| crystal | space group | system | functional | remark | result | measured |
|---|---|---|---|---|---|---|
| Ti4Hg2N | Fd-3m | - | r2SCAN+rVV10 | the magnetic order is undecided | net moment 0.00 μB/atom | - |
| delafossite silver nickelate | R-3m | - | r²SCAN | - | density 7.29 g/cm³; energy above competing phases -43 meV/atom; cohesive energy 4.11 eV/atom; states at Fermi level 0.41 per eV per atom | - |
| MoNiP2 (10-10) surface | P63/mmc | no spin | r²SCAN | - | surface energy 1.80 J/m2 | - |
| Ta6Ga5 | P63/mmc | - | r²SCAN | - | shear modulus 93 GPa; Young's modulus 237 GPa | - |
| CrSO4·3H2O | Cc | neutral V_O, O-rich | r2SCAN+U | - | defect formation energy 3.09 eV | - |
| Y5TeSe4 | C2/m | - | r²SCAN | - | energy of formation -1.90 eV/atom | - |
| ZrMoAl | Amm2 | - | r²SCAN | - | volume 17.9 Å³/atom | - |
| UNi2 | P63/mmc | - | r²SCAN | - | volume 14.3 Å³/atom | volume = 14.69 Å³/atom (diffraction) |
| GeTa2O6 | Pnma | - | r²SCAN | - | volume 13.6 Å³/atom | - |
| Zr2TiGeO8 | P2 | - | HSE | - | calculated band gap 4.23 eV | - |
| K2CuVTe4 | Fddd | - | r²SCAN | - | volume 33.8 Å³/atom | - |
| Pd7MoSe16 | R-3 | - | r2SCAN+rVV10 | - | bulk modulus 101 GPa | - |
| LiMg2InTe4 | I-42m | - | HSE | - | net moment 0.00 μB/atom | - |
| andalusite-type Al2GeO5 | - | Mn_i | r²SCAN | with the framework broken | binding energy of one added Mn atom -1.40 eV | - |
| CoCu (0001) surface | R-3m | slab: large | RPBE | - | adsorption energy of C by RPBE 1.95 eV; adsorption energy of O by RPBE -0.12 eV; adsorption energy of C less that of O by RPBE 2.069 eV | - |
| Hf3BN2 | Immm | Co_i | r²SCAN | - | binding energy of one added Co atom -4.79 eV; volume that one added Co atom takes up 15.8 Å³; change of the cell's net moment with one Co atom added 0.00 μB | - |